Simulation summary

1. CrBe2 [P63/mmc]: DFT-HSE06 calculated band gap 1.06 eV
2. CuInGaO4 [R3m]: DFT-HSE06 calculated band gap 1.08 eV
3. Sr2P7Br [P213]: DFT-HSE06 calculated band gap 2.83 eV
4. CsRbHgBr4 [P21/m]: DFT-HSE06 calculated band gap 3.39 eV
5. SrLaI4 [C2/c]: DFT-HSE06 calculated band gap 0.00 eV
6. Sr3Rh4As4 [I-43m]: DFT-r2SCAN calculated band gap 0.00 eV
7. Li3CuU2S6 [P-1]: DFT-HSE06 calculated band gap 2.15 eV
8. Ba8PtAu2Zn [P2/m]: DFT-r2SCAN calculated band gap 0.00 eV
9. SrHgSnS4 [Ama2]: r2SCAN+rVV10 calculated band gap 2.11 eV [experiment: band gap 2.72 eV (powder)]
10. Mg2HfPd2 [Cmmm]: DFT-r2SCAN calculated band gap 0.00 eV
11. NaAg2AcCl6 [R3]: r2SCAN+rVV10 calculated band gap 2.97 eV
12. Fr2LiTlF6 [Fm-3m]: DFT-r2SCAN calculated band gap 3.95 eV